DFT results

Bi8Mg4EuSr3 (Amm2, orthorhombic)
functional: HSEsol
largest local magnetic moment (spin contribution): 7.008 Bohr magnetons

(10-10)-oriented CrLiRb2I6 surface (P-3m1, trigonal), d_slab = 13.6 Å
functional: r2SCAN+rVV10
largest local magnetic moment (spin contribution): 3.178 Bohr magnetons

Ni2BaP2O8 (R-3, rhombohedral)
functional: r2SCAN meta-GGA
largest local magnetic moment (spin contribution): 1.694 Bohr magnetons
measured: ordered moment = 2 μB (for Ni, 4.2 K, neutron diffraction)

CoUBa2O6 (Fm-3m, cubic)
functional: OFR2
largest local magnetic moment (spin contribution): 1.053 Bohr magnetons